Computed values

compound  space group  functional  mean atomic volume [A^3/atom]  experiment
rhombohedral BaTiO3  R3m  DFT-r2SCAN  13.0  volume 12.83 Å³/atom (diffraction)
cubic antiperovskite SnSr3O  -  N12  26.5  -